Computed values

[HSE06] t-zirconia: computed energy gap = 5.77 eV; vs measured: band gap = 5.8 eV (tetragonal)
[LDA] wurtzite zinc sulfide (remark: without LO-TO splitting): highest optical phonon frequency at Γ = 351 cm⁻¹; vs measured: ZnS (F-43m): highest zone-centre phonon = 278 cm⁻¹ (at 16 K, by Raman scattering)
[PBE] La3TaO7 (No. 65), ε_biax = -0.5% in the (001) plane (remark: doubtful): m_h* (harmonic average over directions) = 2.117 m0
[PBE+U] Cs3K3FeO4 (No. 186): volume per atom = 29.3 A^3/atom
[r²SCAN] Co3NiSi8 (No. 12): volume per atom = 12.6 A^3/atom
[PBE] Na2SrSnO4 (No. 187), uniaxially strained by +0.8% along [0001]: average strain perpendicular to the loading direction = -0.136 %
[HSE06@PBE] GeCO4 (No. 3), lattice parameters set to SiCO4 values: computed energy gap = 6.16 eV
[PBEsol] Pb3Ti2SiO9 (No. 123): lattice parameter a = 3.882 Å, lattice parameter c = 11.42 Å, volumetric mass density = 8.581 g cm⁻³, mean nearest-neighbour distance = 2.047 Å, shortest bond length from Si to its first coordination sphere = 1.731 Å, longest Si–X distance (X = first-shell neighbor) = 1.941 Å
[PBEsol] YSc4AlN6 (No. 6), shear strain of +2.4% between the [001] and [010] directions (remark: doubtful: the gap is so narrow that the bands may be crossed or inverted): computed E_g (direct) = 0.084 eV
[PBE] AlBN2 (P3m1), +2% biaxial strain in the (0001) plane (remark: doubtful): electron effective mass m* = 0.47 m0
[PET-OMat-S+D3(BJ) (machine-learned potential)] YTaO4 (P21), -2% biaxial strain in the (001) plane: volume per atom = 11.6 A^3/atom; vs measured: unstrained YTaO4 (P2/c): volume = 12.25 Å³/atom (diffraction)
[GW (G₀W₀@LDA)] NaCl-type thallium bromide, uniaxially strained by +2.4% along [001]: computed E_g (direct) = 3.212 eV; vs measured: unstrained TlBr (Pm-3m): smallest direct gap = 3.02 eV
[rigid-ion Morse (force field)] ordered Mg0.2Zn0.8O (No. 44), uniaxially strained by -1.2% along [010]: volume per atom = 11.7 A^3/atom
[PBEsol] VNb2N3 (No. 164): density of states N(E) averaged over approximately E_F ± 0.4 eV = 0.643 states/eV per atom
[rev-vdW-DF2] Pt (Fm-3m): volume per atom = 15.5 A^3/atom; vs measured: volume = 15.08 Å³/atom (diffraction)
[LDA] h-boron nitride: bulk modulus B = 158 GPa; vs measured: bulk modulus = 36.7 GPa (h-BN)
[rigid-ion Morse (force field)] Sr2TiSnO6 (P4/mmm), at 4 GPa: volume per atom = 12.5 A^3/atom
[PET-MAD-S 1.6 (machine-learned potential)] W2CuAl5 (P4/mmm): volume per atom = 14.5 A^3/atom
[PBEsol] CaZnO2 (No. 115), ε_biax = +0.75% in the (001) plane: (001) out-of-plane strain = -1.879 %
[PBEsol] BaReO3 (No. 186), ε_biax = +1% in the (0001) plane: volume per atom = 15.6 A^3/atom
[r2SCAN+D3(BJ)] strontium stannate (SrSnO3) (No. 74) (remark: doubtful: it includes the strain energy of another functional's geometry): E_f = -2.58 eV per atom
[PBE] CuAl5 (No. 167), lattice parameters set to MoAl5 values: density of states N(E) averaged over approximately E_F ± 0.4 eV = 0.413 states/eV per atom
[PET-OMat-S (machine-learned potential)] ordered NiGe0.375Si0.625 (No. 6), ε_biax = -2.25% in the (001) plane: volume per atom = 12.5 A^3/atom
[PBE] ThCr2Si2-type BaNi2As2, uniaxially strained by +2% along [001]: lattice parameter a = 4.128 Å, lattice parameter c = 12.09 Å, volumetric mass density = 6.519 g cm⁻³, mean nearest-neighbour distance = 2.586 Å, shortest bond length from As to its first coordination sphere = 2.366 Å, longest As–X distance (X = first-shell neighbor) = 2.366 Å; vs measured: unstrained BaNi2As2 (I4/mmm): a = 4.141, c = 11.642 Å (single crystal, 295 K, single-crystal X-ray diffraction)
[AM05] InSbS3, isolated sheet: IP = 5.93 eV
[r2SCAN+D3(BJ)] Na4SrS2F2 (P4/mmm): computed energy gap = 2.11 eV
[rev-vdW-DF2] manganese(II) bromide (MnBr2) (No. 164), lattice parameters set to CoBr2 values: total magnetic moment per atom = 1.67 Bohr magnetons per atom
[HSE06@PBE] MgZnO2 (P3m1), +3% biaxial strain in the (0001) plane, other dimensions held: computed energy gap = 3.39 eV; vs measured: Mg0.5Zn0.5O (alloy): band gap = 4.5 eV (film)
[PBEsol] LaTiO3 (P3m1): total magnetic moment per atom = 0.20 Bohr magnetons per atom; vs measured: LaTiO3 (phase not stated): saturation moment per atom = 0.0014 μB (polycrystal, 4.2 K, weak ferromagnet, approximate value)
[PBE] Ga3PAs2 (No. 156): volume per atom = 23.2 A^3/atom
[LDA] Ga6Se5S, isolated sheet (remark: doubtful): m_h* (harmonic average over directions) = 3.175 m0
[PBE] zirconium germanate (ZrGeO4) (No. 115): volume per atom = 11.0 A^3/atom; vs measured: ZrGeO4 (I41/a): volume = 10.41 Å³/atom (diffraction)